Computed values

In the lab, ThN (Fm-3m) shows a = 5.158 Å (NaCl-type, 298 K, recommended average). Within r²SCAN, rock-salt ThN (space group Fm-3m) is found to have an a of 5.169 Å.
Experiment gives Cs2CdGe3S8 (P212121) a = 7.419, b = 12.51, c = 17.084 Å (293 K, diffraction, on the paper's own axes). Cs2CdGe3S8 (space group P212121) was studied in r2SCANh, where its a equals 7.487 Å, its length of lattice vector b equals 13.032 Å and its length of lattice vector c equals 17.179 Å.